revPBE run on AgAlTe2 in I-42d finished: lattice constant a = 6.487 Å, lattice constant c = 12.295 Å [lab value: a = 6.309, c = 11.85 Å (chalcopyrite, 298 K)]
BLYP run on CsCl-type HfCo finished: spin moment of Hf = 0.04 μB, spin moment of Co = 1.03 μB
AM05 run on coulsonite (FeV2O4) finished: isotropic shear modulus = 47.9 GPa, isotropic Young's modulus = 132 GPa, isotropic Poisson's ratio = 0.378, elastic constant C11 = 234 GPa, elastic constant C12 = 154 GPa, elastic constant C13 = 154 GPa
G0W0@r²SCAN run on Li(H2SeO3)(HSeO3) in Pc, on the r2SCAN structure finished: calculated band gap = 7.29 eV [lab value: optical gap 4.9 eV (single crystal, 293 K, optical absorption edge)]
r²SCAN run on sillenite-type Bi12GeO20, on the r2SCAN+rVV10 structure finished: electronic permittivity = 5.78
G0W0@HSE06 run on K3Nb2AsSe11 in Cc, on the r2SCAN+rVV10 structure finished: calculated band gap = 2.51 eV
r²SCAN+rVV10 run on B2 TlBr finished: lattice constant a = 3.946 Å [lab value: a = 3.97 Å (CsCl type, 298 K)]
revPBE+D3 run on PrFe4P12 in Im-3 (remark: 4f moments left out) finished: spin moment of Fe = 0.00 μB
r²SCANh run on Th7Rh3 in P63mc finished: lattice constant a = 9.962 Å, lattice constant c = 6.324 Å [lab value: a = 10.031, c = 6.287 Å (D102)]
HISS run on Pb2NbO2(SeO3)2Cl in P21, on the r2SCAN structure finished: calculated band gap = 4.14 eV [lab value: Pb2NbO2(SeO3)2Cl (monoclinic): band gap 3.67 eV]
B3LYP run on BaEu2ZnO5 in Pnma (remark: in its own antiferromagnetic order) finished: net magnetic moment = 0.00 μB per atom
r²SCAN run on akimotoite (MgSiO3) in R-3 finished: calculated least direct gap = 7.21 eV [lab value: MgSiO3 (enstatite, Pbca): band gap 8.8 eV (300 K, normal-incidence specular reflectance)]
r²SCAN+rVV10 run on lithiophilite (LiMnPO4) finished: cohesive energy = 5.33 eV per atom
BEEF-vdW run on La5Si3 in I4/mcm finished: net magnetic moment = 0.00 μB per atom
optB88-vdW run on Li2In2SiSe6 in Cc finished: volume = 25.7 Å³ per atom [lab value: volume 25.07 Å³/atom (296 K, diffraction)]
PBEsol run on InTe in Fm-3m finished: formation energy = -0.28 eV per atom [lab value: InTe (I4/mcm): formation enthalpy -71.2 kJ/mol (298.15 K, direct synthesis in a calorimetric bomb)]